1. AlInP2 in No. 115: GW (G0W0 from PBE) calculated energy gap 2.24 eV; vs measured: Al0.5In0.5P (alloy, F-43m): smallest direct gap 2.69 eV (film, 5 K)
2. HfSiC2 in No. 8, +1.2% [001]/[010] shear strain: HSE06@PBE calculated energy gap 1.49 eV
3. PbMgSSe in No. 160, (11-20) in-plane biaxial strain of -1.6%: HSE06@PBE calculated energy gap 1.21 eV
4. Pb2TiSnO6 in P4mm, +2% uniaxial strain along [110]: rVV10 calculated energy gap 1.18 eV
5. NbTi3Si3Ge in Pm: r2SCAN calculated energy gap 0.00 eV
6. CdSiNSb in No. 156, pressurized to 0.5 GPa: PBE0 calculated energy gap 0.85 eV
7. ReW3Se8 in No. 187, +1.6% strain applied along the [11-20] axis: optB86b-vdW calculated energy gap 0.00 eV
8. cubic CdRbF3: LDA+U calculated energy gap 2.93 eV
9. GeSc2Te4 in No. 119: PBE calculated energy gap 0.24 eV
10. Co3ZrP2 in No. 191: PBE calculated energy gap 0.00 eV
11. ZrBaPI in No. 160, (10-10) in-plane biaxial strain of -2.4%: PBE calculated energy gap 0.00 eV
12. GaVP in No. 189: LDA calculated energy gap 0.00 eV
13. Ga2CS in No. 156: rSCAN (remark: doubtful: the cell isn't fully relaxed) calculated energy gap 1.47 eV
14. AlGaInP3 in No. 156: PBE calculated energy gap 1.20 eV
15. Hf2SrBaO6 in No. 123: SCAN calculated energy gap 4.18 eV
16. In2ScYN4 in No. 25, -0.8% strain applied along the [100] axis: HSE06 calculated energy gap 2.38 eV
17. WGeSi in No. 8, (001) in-plane biaxial strain of -1%: LDA calculated energy gap 0.00 eV
18. CuPt3 in No. 187: PBEsol calculated energy gap 0.00 eV
19. MgGeN2 in No. 156, (0001) in-plane biaxial strain of +0.5%: LDA calculated energy gap 0.33 eV; vs measured: MgGeN2 (Pna21): band gap 4.28 eV (film, optical transmittance)
20. AlKF4 in No. 119: HSE03 calculated energy gap 8.33 eV
21. W2Ta in No. 164: rev-vdW-DF2 calculated energy gap 0.00 eV
22. ZrWSe2S2 in P3m1: GFN1-xTB (tight binding) (remark: doubtful: it relaxed to a cell whose proportions differ from the given one's by over 8%) calculated energy gap 0.05 eV
23. AuK2As in No. 63: GW (G0W0 from PBEsol) calculated energy gap 1.51 eV
24. D022 Al3Ta: vdW-DF-C09 calculated energy gap 0.00 eV; vs measured: band gap 0 eV (metallic, no gap)
25. Al5Rh4Co in No. 83, pressurized to 10 GPa: PBEsol calculated energy gap 0.00 eV
26. CuSbF2Cl2 in No. 31: PBEsol+D3(BJ) calculated energy gap 0.95 eV
27. B1 NaCl, pressurized to 1 GPa: GW (G0W0 from PBE) calculated energy gap 8.27 eV; vs measured: NaCl (NaCl type, Fm-3m) at ambient pressure: band gap 8.5 eV
28. tetragonal TiCaO3 perovskite, -1% strain applied along the [110] axis: GLLB-SC calculated energy gap 4.44 eV; vs measured: unstrained TiCaO3 (Pnma): band gap 3.5 eV (powder)
29. Y2Ga5BN8 in P3m1, at 9 GPa: PBE calculated energy gap 1.37 eV
30. PbGeSi14 in No. 111: HSE06 calculated energy gap 0.54 eV
31. Mo5WN6 in No. 12, +2% strain applied along the [010] axis: PBEsol calculated energy gap 0.00 eV
32. Hf2Ti3CN4 in R3m: revTPSS calculated energy gap 0.00 eV